With DFT (PBE), we obtain for AuAg9In2 (space group Cmmm) (remark: doubtful: it includes the strain energy of another functional's geometry) a formation energy of -0.04 eV per atom.
Calculations on CsLaTi2Se6 (space group P-6m2) with PET-OMat-S (machine-learned potential) yield a formation energy of -1.23 eV per atom.
With DFT (r2SCAN), we obtain for ZrTi2Nb2N5 (space group Imm2) (remark: doubtful: it includes the strain energy of another functional's geometry) a formation energy of -1.60 eV per atom.
Calculations on TiNbN2 (space group Fd-3m) with DFT (r2SCAN) (remark: doubtful: it includes the strain energy of another functional's geometry) yield a formation energy of -1.50 eV per atom.
With PET-OMAD-S (machine-learned potential), we obtain for B2 RuSc a formation energy of -0.50 eV per atom. When it is measured, the formation enthalpy is -89 kJ/mol, or -0.461 eV per atom (give or take 0.023, by direct synthesis calorimetry).
With MACE-MPA-0 (machine-learned potential), we obtain for NbNiAl2 (space group I4/mmm) (remark: doubtful: it relaxed to a cell whose proportions differ from the given one's by over 8%) a formation energy of -0.17 eV per atom.
With RPBE, we obtain for Bi2LuAlO6 (space group R3) (remark: doubtful: it includes the strain energy of another functional's geometry) a formation energy of -1.96 eV per atom.
With PBE+D3(BJ), we obtain for InAlO3 (space group R32) (remark: doubtful: it includes the strain energy of another functional's geometry) a formation energy of -2.38 eV per atom.
Calculations on TaC (space group P3m1) with DFT (PBEsol) yield a formation energy of -0.04 eV per atom. Experimentally, TaC (rock-salt, Fm-3m) has a formation enthalpy of -144.8 kJ/mol (298 K).
With DFT (PBEsol), we obtain for Mg2CdHgTe4 (space group Cm) a formation energy of -0.54 eV per atom.
With DFT (PBE), we obtain for Hg2ZnSeTe2 (space group I-4m2) a formation energy of -0.26 eV per atom.
With DFT (LDA), we obtain for VTaNbC3 (space group I4mm) a formation energy of -0.58 eV per atom.
With DFT (PBE), we obtain for Rb2K4MnBi5 (space group Pmmn) a formation energy of -0.26 eV per atom.
With DFT (PBEsol), we obtain for Pb3SSe2 (space group Immm) a formation energy of -0.54 eV per atom.
Calculations on a two-dimensional (2D) nanosheet of MgCl2 with DFT (PBE) yield a formation energy of -1.83 eV per atom.
Calculations on Ti6C5N (space group C2/m) with PET-OMat-S (machine-learned potential) yield a formation energy of -1.05 eV per atom.
Calculations on Ge2O3 (space group P21/c) with LAK yield a formation energy of -1.49 eV per atom.
With r²SCAN+D3(BJ), we obtain for CdPbTe2 (space group P3m1) (remark: doubtful: it includes the strain energy of another functional's geometry) a formation energy of -0.36 eV per atom.
Calculations on Ti4PdNi3Si4 (space group Pm) with DFT (PBEsol) yield a formation energy of -0.91 eV per atom.
Calculations on half-Heusler TaFeSb (space group F-43m) with DFT (PBEsol) yield a formation energy of -0.37 eV per atom.
Calculations on MoO2 (space group Fm-3m) with LAK (remark: doubtful: it includes the strain energy of another functional's geometry) yield a formation energy of -2.13 eV per atom. Measurements on MoO2 (monoclinic, P21/c) find a formation enthalpy of -586 kJ/mol (298 K).
Calculations on CSiO4 (space group F-43m) with DFT (PBEsol) yield a formation energy of -1.74 eV per atom.
Calculations on Ba2TiTaO6 (space group P4/mmm) with DFT (LDA) (remark: doubtful: it includes the strain energy of another functional's geometry) yield a formation energy of -3.42 eV per atom.
With revPBE, we obtain for Pt2Ni2GeSi3 (space group Pm) (remark: doubtful: it includes the strain energy of another functional's geometry) a formation energy of -0.47 eV per atom.